Calculated properties

When YHS2 in Pmn21 is calculated with rVV10, the reciprocal of the direction-averaged inverse hole effective mass is 0.708 m_0, the Hill-averaged shear modulus G_H is 17.82 GPa, the Young's modulus (Voigt–Reuss–Hill average) is 44.73 GPa, the maximum zone-centre phonon frequency ω_max of the modelled cell is 2529 1/cm and the Poisson's ratio (Voigt–Reuss–Hill average) is 0.255. We ran AM05 on CaCrOTe in Pmn2_1, no. 31 and found that its D(E) averaged from about 0.4 eV below to about 0.4 eV above E_F is 0.473 states/eV per atom, its spin polarisation of the electronic states near the Fermi level is -14.28 % and its maximum local spin moment is 2.717 Bohr magnetons. We ran PET-OMat-S (machine-learned potential) on Al2GaN2As in P3m1 and found that its softest optical mode frequency at q = 0 (negative if unstable) is 96.39 1/cm. When CaPtO3 in Cmcm is calculated with DFT-PBEsol (remark: without LO-TO splitting), the highest phonon wavenumber at q = 0 (without LO–TO splitting) is 656 1/cm. We ran SevenNet-0 (machine-learned potential) on RbFeSe2 in I-4m2, no. 119 (remark: not the ground state) and found that its volume per atom is 28.8 Å3/atom. When Sr2ZnO3 in Immm is calculated with rigid-ion Morse (force field), the softest optical mode frequency at q = 0 (negative if unstable) is 74.78 1/cm. We ran DFT-HSE06 on CaCu3B2 in P6/mmm, no. 191 and found that its calculated electronic band gap is 0.00 eV. When ZrMo3S5Te3 in P3m1, no. 156 is calculated with rMGGAC, the D(E) averaged from about 0.4 eV below to about 0.4 eV above E_F is 0.218 states/eV per atom, the spin polarisation of the electronic states near the Fermi level is 24.72 % and the maximum local spin moment is 0.381 Bohr magnetons. We ran DFT-r2SCAN on PbGe7 in Pmm2, no. 25 and found that its D(E) averaged from about 0.2 eV below to about 0.2 eV above E_F is 0.042 states/eV per atom. We ran MACE-MPA-0 (machine-learned potential) on MgMnCr4Se8 in F-43m, no. 216 and found that its K_0 is 64 GPa. We ran DFT (LDA) on wurtzite zinc telluride (+1.5% uniaxial strain along [11-20]) and found that its E_strain is 1.267 meV atom⁻¹ and its stress along the uniaxial loading direction (positive for tension) is 1.049 GPa. When ZrNi4Au in F-43m is calculated with HISS (remark: without LO-TO splitting), the highest phonon wavenumber at q = 0 (without LO–TO splitting) is 374 1/cm. When Al2Sn2Si2O11 in P-1, no. 2 is calculated with rVV10, the enthalpy of formation is -2.40 eV/atom. When ScAg3As2O8 in C2/m (at 8 GPa) is calculated with DFT-r2SCAN, the softest optical mode frequency at q = 0 (negative if unstable) is -63.06 1/cm. When Hf2NiSn3 in R-3m, no. 166 is calculated with rMS-RPBEl, the enthalpy of formation is -0.15 eV/atom. When TiWC in I4_1md, no. 109 is calculated with DFT-PBEsol, the K_0 is 241 GPa. When alpha-cristobalite germanium(IV) oxide in P4_12_12, no. 92 (+1% biaxial strain in the (110) plane) is calculated with DFT-r2SCAN (remark: without LO-TO splitting), the highest phonon wavenumber at q = 0 (without LO–TO splitting) is 950 1/cm. As measured, unstrained GeO2 (rutile, P42/mnm) has a highest zone-centre phonon of 870 cm⁻¹ (single crystal, nonpolarized backscattering Raman). We ran PET-OMAD-S (machine-learned potential) on caesium bromide in P6_3/mmc, no. 194 (started as P63/mmc) and found that its volume per atom is 45.9 Å3/atom. We ran r2SCAN+D3(BJ)+SOC on InGa3AsSb3 in R3m (-4.5% biaxial strain in the (0001) plane, other dimensions held) and found that its D(E) averaged from about 0.2 eV below to about 0.2 eV above E_F is 0.029 states/eV per atom. We ran DFT-r2SCAN on MgScPt in Cmcm, no. 63 and found that its largest Pt–ligand distance in the first coordination shell is 2.928 Å. When KHCl2 in R-3m, no. 166 is calculated with DFT (LDA), the K_0 is 16 GPa. When Ga3PAs2 in Pmm2, no. 25 is calculated with PET-OMat-S+D3(BJ) (machine-learned potential), the volume per atom is 22.0 Å3/atom. When M-yttrium orthotantalate (+1% uniaxial strain along [100]) is calculated with DFT (LDA), the calculated smallest direct gap is 4.219 eV. In experiments on unstrained YTaO4 (C2/c), the optical gap is 5.0 eV (single crystal, absorption edge from Tauc plots of polarized transmittance). We ran DFT-r2SCAN on Ag2AsS3 in Imm2 (-4.5% biaxial strain in the (100) plane) and found that its volume per atom is 21.1 Å3/atom. We ran DFT-r2SCAN on CaY2Cu2Au in I4mm, no. 107 and found that its mass density is 6.805 g/cm^3, its average nearest-neighbor distance ⟨d_NN⟩ is 2.989 Å, its cell parameter a is 4.989 Å, its c is 21.26 Å and its average Cu-site bond length (first coordination sphere) is 3.237 Å. We ran GFN1-xTB (tight binding) on ordered In0.5Ga0.5P in R3m, no. 160 (remark: without LO-TO splitting) and found that its highest phonon wavenumber at q = 0 (without LO–TO splitting) is 370 1/cm. As measured, In0.5Ga0.5P (alloy, F-43m) has a highest zone-centre phonon of 372 cm⁻¹ (infrared transmission). When CaOs2Al3 in P4/mmm, no. 123 is calculated with HISS (remark: without LO-TO splitting), the highest phonon wavenumber at q = 0 (without LO–TO splitting) is 438 1/cm. We ran DFT-HSE06 on ordered Sr0.5Ca0.5Br in R-3m, no. 166 (-3% uniaxial strain along [1-100]) and found that its calculated electronic band gap is 0.00 eV. When ZrRh2Au in P4/mmm, no. 123 is calculated with HSE12s, the volume per atom is 15.7 Å3/atom. We ran G0W0+BSE on lithium gallium disulfide in I-42d, no. 122 (on the lattice of LiInS2) and found that its n_BSE(589 nm) is 2.282. We ran DFT (LDA) on FeAu2Cu in P4/mmm and found that its D(E) averaged from about 0.2 eV below to about 0.2 eV above E_F is 0.686 states/eV per atom, its mean Fermi speed is 4.655 10⁵ m/s, its spin polarisation of the electronic states near the Fermi level is -55.28 % and its maximum local spin moment is 2.786 Bohr magnetons. When In4Al2PBi5 in P3m1, no. 156 is calculated with DFT-PBEsol, the K_0 is 40 GPa.